DFT results

zinc-blende CdSe was studied in PET-OMAD-S (machine-learned potential), where its volume equals 28.1 Å³/atom. Experiment gives CdSe (P63mc) a volume of 28.05 Å³/atom (diffraction).
WAlO4 (space group Cmmm) (uniaxial strain ∥ [001]: -1.5%) was studied in r²SCAN, where its density of states within about 0.2 eV of the Fermi level equals 0.158 states/eV per atom, its energy relative to the unstrained cell equals 2.861 meV/atom and its uniaxial stress, positive in tension equals -6.134 GPa.